Calculated properties

At the SevenNet-0 (machine-learned potential) level, Ge2 N2 O1 in Cmc2<sub>1</sub>, no. 36 shows a volume per atom of 14.3 Å^3/atom. In the lab, Ge2 N2 O1 (Cmc21) shows a volume of 13.68 Å³/atom (diffraction).
According to PBE, Ba3 Cd2 Sb4 in C2/m, no. 12 has a volume per atom of 36.1 Å^3/atom. Experiment gives Ba3 Cd2 Sb4 (C2/m) a volume of 34.31 Å³/atom (120 K, diffraction).
According to MACE-MPA-0 (machine-learned potential), Ge4 Si4 Ta3 W1 in Cm, no. 8 has a volume per atom of 15.2 Å^3/atom.
According to PBE, Al1 V1 in P4/mmm, no. 123 has a volume per atom of 14.4 Å^3/atom.
According to PET-OMat-S (machine-learned potential), As8 Ni3 Pt1 in R-3, no. 148 has a volume per atom of 16.8 Å^3/atom.
According to LDA, Ag1 As1 Sr1 in P6<sub>3</sub>/mmc, no. 194 has a volume per atom of 23.2 Å^3/atom. As measured, it has a volume of 24.55 Å³/atom (diffraction).
At the PBEsol level, SnSi3O8 in C2/m shows a volume per atom of 8.9 Å^3/atom.
According to LDA, Cd2 Mg1 O3 in Cm, no. 8 has a volume per atom of 14.2 Å^3/atom.
According to PET-OMAD-S+D3(BJ) (machine-learned potential), Bi2 Se4 Zn1 in R-3m, no. 166 has a volume per atom of 23.8 Å^3/atom.
At the MACE-MPA-0+D3(BJ) (machine-learned potential) level, MgZnSSe in P3m1 shows a volume per atom of 22.6 Å^3/atom.
At the LDA level, FeCu in P4/mmm shows a volume per atom of 10.9 Å^3/atom.
According to PBE+D3(BJ), w-BN in P63mc has a volume per atom of 5.9 Å^3/atom. Measurements on BN (F-43m) find a volume of 5.91 Å³/atom (diffraction).
At the PBEsol level, Y2CoAgBi2 in R3m shows a volume per atom of 23.5 Å^3/atom.
At the PBEsol level, AlGa3P4 in P-43m shows a volume per atom of 20.2 Å^3/atom.
According to PET-MAD-S 1.6 (machine-learned potential), ordered Sc<sub>0.6</sub>In<sub>0.4</sub>N in C2/m, no. 12 has a volume per atom of 11.8 Å^3/atom.
According to WC, ZrCo6Si4Ge2 in P3m1 has a volume per atom of 12.2 Å^3/atom.